DFT results

According to r2SCAN meta-GGA, a (10-10)-oriented surface of Fe3Co4Ge2 (P-3m1) has a surface energy σ of 2.32 J m⁻².

According to r2SCAN meta-GGA, VFe (Fd-3m) (no spin) has a ΔEf of 0.29 eV/atom.

According to r2SCAN+rVV10, against HSE06's band edges, the Na_i defect in AgMg2GaTe4 (I-42m) has a donor ionization energy of 0.45 eV and a depth of the defect's deepest level from the nearer band edge of 0.45 eV.

At the r2SCAN meta-GGA level, the (100) surface of spinel CdGa2O4 (Fd-3m) (remark: may be polar) shows a surface energy σ of 1.61 J m⁻².

According to r2SCAN meta-GGA, LiZn2AlSe4 (I-42m) has a hydrogenic donor binding energy of 40.9 meV, an effective donor Bohr radius aD of 21.3 Å and an ε_static (point-charge screening) of 8.3.

According to r2SCAN meta-GGA, Zr2Fe2Co15 (R-3m) has a K0 of 186 GPa.

According to r2SCANh, Ga17O16(AsPO6)(AsO4)5 (P1) has a theoretical Eg (with SOC) of 2.45 eV, a volumetric mass density of 5.11 g/cm3 and a ΔE vs. competing phases of 95 meV/atom.

According to r2SCAN meta-GGA, Zr3TaZn8 (R3m) has a volumetric mass density of 8.44 g/cm3, a ΔE vs. competing phases of 27 meV/atom, a cohesive energy (E_coh) of 3.36 eV/atom and an electronic density of states at the Fermi level N(EF) of 0.39 per eV per atom.

At the r2SCAN+rVV10 level, dipotassium tetraiodozincate (K2ZnI4) (P21/m) shows a ΔEf of -1.26 eV/atom.

At the r2SCAN+rVV10 level, caesium hexafluoroantimonate (CsSbF6) (R-3) shows an average volume per atom of 17.1 Å^3/atom. In the lab, it shows a volume of 18.62 Å³/atom (diffraction).

According to r2SCAN+U+rVV10, the (100) surface of anatase TiO2 (I41/amd) has a surface energy σ of 0.96 J m⁻². In experiments on TiO2 (anatase, I41/amd), the mean surface energy is 0.74 J/m² (anhydrous surface).

At the r2SCAN meta-GGA level, a (100)-oriented surface of CaIrSi3 (I4mm) shows a surface energy σ of 1.15 J m⁻².

At the r2SCAN meta-GGA level, a (110)-oriented surface of YCo2GeC (Cmcm) shows an electron work function of 3.02 eV.

According to optB88-vdW, 2H β-gallium monoselenide has a magnetic moment per atom of 0.00 Bohr magnetons per atom.

According to r2SCAN+rVV10, BaCaSn (Pnma) has a magnetic moment per atom of 0.00 Bohr magnetons per atom.

According to r2SCAN+U, scaled to measurement, post-perovskite calcium metastannate has a r²SCAN+U emission energy Eem of Mn²⁺ of 1.92 eV.

According to r2SCAN meta-GGA, zinc tungsten oxide (ZnWO4) (C2/m) has a volumetric mass density of 6.41 g/cm3, a ΔE vs. competing phases of 67 meV/atom and a cohesive energy (E_coh) of 5.52 eV/atom. As measured, ZnWO4 (P2/c) has a density of 7.87 g/cm³.

At the r2SCAN meta-GGA level, a (01-13)-oriented surface of Ni15CuSi24 (P3m1) (no spin) shows a surface energy σ of 1.77 J m⁻².

At the r2SCAN+rVV10 level, Ag16CuIn15Te24Se8 (P1) (remark: the magnetic order is undecided) shows a largest atom-resolved magnetic moment of 0.10 μ_B, a saturation magnetic polarisation Js of 0.00 T and an absolute value of the spin polarization at EF of 5 %.

According to r2SCAN meta-GGA, the (10-11) surface of YPt2In (P63/mmc) has an electron work function of 3.28 eV.

According to r2SCAN meta-GGA, Ti4NiBi2 (I4/mcm) has a ΔEf of -0.34 eV/atom.

According to r2SCAN+D4, Nb2Te (P4/nmm) has an exfoliation energy of 24.4 meV Å⁻² and an exfoliation energy excluding the vdW contribution of 9.05 meV Å⁻².

According to r2SCAN meta-GGA, a (131)-oriented surface of NbFeB3 (Cmcm) has a r2SCAN molecular adsorption energy of H2O of -0.80 eV.

At the r2SCAN meta-GGA level, Y12Co5Hg (Immm) shows a K0 of 56 GPa.